Calculated properties

K1 Sb1 (space group P21/c), strontium substitutional on potassium (next to 2 K and 7 Sb), site fraction 1/16
functional: PBEsol
lattice parameter along the a axis: 7.023 Å
b: 6.982 Å
unit cell dimension c: 13.19 Å
avg. dopant–NN distance (9 neighbors): 3.658 Å
relative change in volume per atom: -1.044 %

awaruite (Ni3Fe), rhenium substitutional on iron, site fraction 1/8
functional: r²SCAN
lattice parameter along the a axis: 3.524 Å
avg. dopant–NN distance (12 neighbors): 2.505 Å
relative change in volume per atom: 0.923 %

Fe2CoGe (space group F-43m), Al substituting for Co, 1 in 8
functional: PBEsol
lattice parameter along the a axis: 5.655 Å
avg. dopant–NN distance (8 neighbors): 2.509 Å
relative change in volume per atom: 1.452 %

Hf2 Mo1 N6 Zr3 (space group P31m)
functional: r²SCAN
lattice parameter along the a axis: 5.377 Å
unit cell dimension c: 5.516 Å

Sr2Pt5Ag5 (space group Pmmm), Al substituting for Pt (next to 5 Ag and 3 Pt), 1 in 10
functional: r²SCAN
lattice parameter along the a axis: 4.518 Å
b: 5.464 Å
unit cell dimension c: 9.619 Å
avg. dopant–NN distance (8 neighbors): 2.681 Å
relative change in volume per atom: -0.111 %

Mg2Si (space group Fm-3m), Lu substituting for Mg, 1 in 32
functional: r²SCAN
lattice parameter along the a axis: 6.353 Å
avg. dopant–NN distance (4 neighbors): 2.757 Å
relative change in volume per atom: 0.706 %

YPt6B2 (space group P-31m)
functional: r²SCAN
lattice parameter along the a axis: 5.548 Å
unit cell dimension c: 5.521 Å

K3MnH5 (space group I4/mcm)
functional: r²SCAN
remark: not the ground state
lattice parameter along the a axis: 7.533 Å
unit cell dimension c: 11.61 Å

Cd4 Hg2 S3 Se3 (space group Pmm2), iodine substitutional on selenium (site 1 of 3), site fraction 1/6
functional: r²SCAN
lattice parameter along the a axis: 4.328 Å
b: 4.326 Å
unit cell dimension c: 18.18 Å
avg. dopant–NN distance (4 neighbors): 3.011 Å
relative change in volume per atom: 3.986 %

stannite-type copper zinc tin sulfide
functional: r²SCAN
lattice parameter along the a axis: 5.404 Å
unit cell dimension c: 10.85 Å
density: 4.604 g/cm^3
nearest-neighbor distance averaged over all atoms: 2.320 Å
average nearest-neighbor distance around Cu (CN = 4): 2.296 Å
measured: a = 5.427, c = 10.848 Å (kesterite, powder, X-ray diffraction), density 4.567 g/cm³ (kesterite, powder, X-ray density, X-ray diffraction)

Al1 Cl1 H4 Na2 O4 (space group P4/nmm)
functional: PBEsol
lattice parameter along the a axis: 7.554 Å
unit cell dimension c: 4.952 Å
measured: a = 7.541, c = 5.059 Å (single crystal, single-crystal X-ray diffraction)

ZrAuIn (space group P63mc)
functional: r²SCAN
lattice parameter along the a axis: 4.592 Å
unit cell dimension c: 6.925 Å

Ti3MoRh2 (space group P4/mmm)
functional: PBEsol
lattice parameter along the a axis: 3.098 Å
unit cell dimension c: 9.196 Å

I1 S1 Y1, freestanding sheet
functional: r²SCAN
lattice parameter along the a axis: 4.194 Å
b: 5.344 Å
geometric thickness (center to center of the outermost atoms): 6.694 Å

Br2 F3 Tl5 (space group C2/m)
functional: PBEsol
lattice parameter along the a axis: 14.82 Å
b: 4.281 Å
unit cell dimension c: 9.860 Å
density: 7.369 g/cm^3
nearest-neighbor distance averaged over all atoms: 2.679 Å
β (conventional cell): 116.8 deg

ScOBr (space group Pmmn)
functional: r²SCAN+D3(BJ)
lattice parameter along the a axis: 3.546 Å
b: 3.937 Å
unit cell dimension c: 8.671 Å
density: 3.865 g/cm^3
nearest-neighbor distance averaged over all atoms: 2.265 Å
average spacing between adjacent layers: 8.671 Å
measured: a = 3.551, b = 3.954, c = 8.7 Å (on the paper's own axes)

Al4 Ga1 N6 Sc1 (space group P3m1)
functional: r²SCAN
lattice parameter along the a axis: 3.176 Å
unit cell dimension c: 15.40 Å

ordered Sn0.5Ge0.5Se (space group Cm)
functional: r²SCAN
lattice parameter along the a axis: 7.038 Å
b: 4.063 Å
unit cell dimension c: 28.97 Å

Al8 Hf2 Ir1 (space group P4/mmm)
functional: r²SCAN
lattice parameter along the a axis: 4.146 Å
unit cell dimension c: 10.76 Å
density: 6.870 g/cm^3
nearest-neighbor distance averaged over all atoms: 2.698 Å
average nearest-neighbor distance around Hf (CN = 12): 2.899 Å

Al3 Ga3 P5 Sb1 (space group P3m1), silicon substitutional on aluminum (site 1 of 3), site fraction 1/9
functional: r²SCAN
lattice parameter along the a axis: 3.931 Å
unit cell dimension c: 19.38 Å
avg. dopant–NN distance (4 neighbors): 2.412 Å
relative change in volume per atom: -0.492 %

Mg4Zn4S5Te3 (space group P3m1)
functional: r²SCAN
lattice parameter along the a axis: 4.099 Å
unit cell dimension c: 27.06 Å

Cu3 Nb2 O8 (space group P-1), ruthenium substitutional on copper (site 1 of 2), site fraction 1/6
functional: r²SCAN
remark: not the ground state
lattice parameter along the a axis: 5.239 Å
b: 5.729 Å
unit cell dimension c: 5.834 Å
avg. dopant–NN distance (4 neighbors): 1.994 Å
relative change in volume per atom: -3.646 %

At1 Ba1 Bi1 Sr1 (space group R3m)
functional: r²SCAN
lattice parameter along the a axis: 5.056 Å
unit cell dimension c: 24.85 Å

Mo4 Ta1 (space group I4/mmm)
functional: r²SCAN
lattice parameter along the a axis: 3.172 Å
unit cell dimension c: 15.95 Å